DFT results

Hg5S4Te in I-4m2; PET-MAD-S 1.6 (machine-learned potential); energy of formation: -0.2 eV per atom
GaAlSb₂ in Pm, neutral antimony vacancy (VSb) (site 3 of 6), supercell size: 24 atoms, reference: pure elements; DFT (PBEsol); defect formation energy: 3.1 eV
tetragonal lanthanum dicarbide, (0 0 1) surface plane, 13.1 Å thick film; DFT (PBE); theoretical band gap: 0.0 eV [observed: bulk LaC2 (I4/mmm): band gap 0 eV (a metal, no gap)]
In3Al2P4Sb in Cm, (010) surface, 6.2 Å film; DFT (PBEsol); mean distance to the nearest neighbour: 2.454 Å; distance between the film's outermost nuclei: 5.157 Å; shortest distance between two atoms: 2.323 Å